{"compound": "TiW₄", "space_group": "I4/m", "method": "MACE-MPA-0 (machine-learned potential)", "formation energy per atom [eV atom⁻¹]": -0.08}
{"compound": "InB₃P₂Sb₂", "space_group": "C2", "method": "HSE12", "calculated band-gap energy [eV]": 0.77}
{"compound": "Au₃AgCu₂", "space_group": "P4/mmm", "method": "r2SCAN+SOC", "D(E) averaged from about 0.2 eV below to about 0.2 eV above EF [states/eV per atom]": 0.293}
{"compound": "MgZn₂O₃", "space_group": "P3m1", "expt.": "MgZn2O3 (alloy, P63mc): band gap 3.99 eV (film, optical transmission)", "method": "PBE0", "calculated direct band gap [eV]": 3.670}